DFT results

GaAlBN3 (space group Cm); r2SCAN meta-GGA (remark: doubtful: it includes the strain energy of another functional's geometry); enthalpy of formation: -0.60 eV atom⁻¹
TaBi2SbO10 (space group P4mm), external pressure of 3 GPa; DFT (PBEsol); a-axis length: 5.433 angstrom; unit-cell parameter c: 9.390 angstrom; density: 5.276 g/cm^3; mean NN distance: 1.937 angstrom; distance from oxygen to the closest atom in its first coordination shell: 1.804 angstrom; longest O bond length in the first coordination shell: 2.001 angstrom
ZrTiSe4 (space group P2/m), under biaxial strain of -2.4% in the (100) plane; r2SCAN+D3(BJ); strain energy per atom: 12.67 meV per atom; ⟨σ_∥⟩ (tension positive): -3.491 GPa
Mn2P2O7 (space group P21/c), under biaxial strain of -0.8% in the (001) plane; DFT-LDA (remark: not the ground state); hole effective mass m_h* harmonically averaged over directions: 1.667 m0; maximum site-projected spin moment: 4.458 μB; strain energy per atom: 0.864 meV per atom; ⟨σ_∥⟩ (tension positive): -1.369 GPa
wurtzite AlN (space group P63mc), +2% uniaxial strain along [0001]; PET-OMat-S (machine-learned potential); V/N: 10.8 Å³ per atom; vs measured: unstrained AlN (P63mc): volume = 10.43 Å³/atom (diffraction)
SnGeSiN4 (space group Pm), under biaxial strain of +4.5% in the (100) plane; rSCAN; hole effective mass m_h* harmonically averaged over directions: 1.320 m0
Fe9CoPd2 (space group P4/mmm), under biaxial strain of +1.5% in the (001) plane; DFT (PBEsol); a-axis length: 4.055 angstrom; unit-cell parameter c: 8.763 angstrom; density: 8.923 g/cm^3; mean NN distance: 2.479 angstrom; distance from palladium to the closest atom in its first coordination shell: 2.522 angstrom; longest Pd bond length in the first coordination shell: 3.059 angstrom
L12 Fe3Ga; MACE-MPA-0 (machine-learned potential); bulk modulus B: 142 GPa
TiGe2TaO6 (space group Fm-3m); LDA (VWN); density of states N(E) averaged over approximately E_F ± 0.2 eV: 0.432 states/eV per atom
PbSn4SeTe4 (space group I4/mmm), under biaxial strain of +1% in the (001) plane; DFT (PBEsol); strain energy per atom: 2.457 meV per atom; ⟨σ_∥⟩ (tension positive): 1.272 GPa
Zn3Al2Ge3N8 (space group Cmm2), external pressure of 2.5 GPa; DFT (PBEsol); a-axis length: 6.346 angstrom; cell parameter along the b axis: 6.351 angstrom; unit-cell parameter c: 8.843 angstrom; density: 5.405 g/cm^3; mean NN distance: 1.850 angstrom; distance from nitrogen to the closest atom in its first coordination shell: 1.784 angstrom
Mn3Ge (space group P63/mmc); revTPSS; maximum site-projected spin moment: 1.658 μB; vs measured: ordered moment = 2.4 μB (D0_19, for Mn, 77 K, composition Mn3.4Ge)
TiWTaC3 (space group C2); DFT (PBEsol); density of states N(E) averaged over approximately E_F ± 0.4 eV: 0.355 states/eV per atom
CoNi2Si6 (space group Cmcm); DFT-LDA; ΔE vs. I4/mmm order: -2.697 meV per atom
Ga3TeSeS, sheet; DFT (PBEsol); IP: 5.64 eV
Fe3CoMn2 (space group P3m1); DFT (PBEsol); density of states N(E) averaged over approximately E_F ± 0.2 eV: 1.334 states/eV per atom
NbCl5 (space group P21/c); optB88-vdW; enthalpy of formation: -1.51 eV atom⁻¹; vs measured: NbCl5 (C2/m): formation enthalpy = -797.1 kJ/mol (298 K)
Pt4Ni2Ge3 (space group Amm2), under uniaxial strain of +1% in the [001] direction; DFT (PBEsol); V/N: 14.3 Å³ per atom
Ca6PAs3 (space group R-3m); LAK; effective mass of electrons: 0.65 m0
Ge2ZrSnO6 (space group R3m), under biaxial strain of -1% in the (10-10) plane; LAK (remark: doubtful); hole effective mass m_h* harmonically averaged over directions: 2.133 m0
NaMg14Nb (space group P-6m2), (11-20) plane strained biaxially by +3%, remaining dimensions unchanged; r2SCAN meta-GGA; calculated energy gap: 0.00 eV
alpha-GeTe, under biaxial strain of +2% in the (0001) plane; DFT (PBE); V/N: 29.3 Å³ per atom; vs measured: unstrained GeTe (Fm-3m): volume = 27.16 Å³/atom (diffraction)
α-CuInSe2; PBE0; calculated energy gap: 1.42 eV; vs measured: band gap = 1.02 eV (chalcopyrite, 300 K)
α-HgS, (0001) plane strained biaxially by -3%, remaining dimensions unchanged; PBE+D3(BJ); effective mass of electrons: 0.67 m0; vs measured: unstrained HgS (sphalerite, F-43m): electron mass = 0.045 m_e
RuIr (space group R-3m); DFT (PBE) (remark: doubtful); energy relative to the P4/mmm phase: 19.39 meV per atom
Nb3AsP2 (space group Cm); PET-MAD-S 1.6 (machine-learned potential) (remark: without LO-TO splitting); highest-frequency Γ mode without LO–TO splitting: 376 cm^-1
In3Ga2PAs4 (space group R3m); PBE+D3(BJ); enthalpy of formation: -0.22 eV atom⁻¹
Hf3Si3N8 (space group C2), external pressure of 20 GPa; r2SCAN meta-GGA; V/N: 10.5 Å³ per atom
ScInN2 (space group Pmn21), +2.4% uniaxial strain along [001], other dimensions held; DFT (PBEsol); static dielectric constant κ: 12.9
KAlTe2 (space group I4/mcm), under biaxial strain of -2% in the (001) plane; BLYP+D3; V/N: 32.6 Å³ per atom
SrZn2Sb2 (space group P-3m1), at 2 GPa; DFT (PBE); density of states N(E) averaged over approximately E_F ± 0.2 eV: 0.041 states/eV per atom
SrTi2B2O7 (space group R32); DFT (PBEsol); maximum site-projected spin moment: 0.874 μB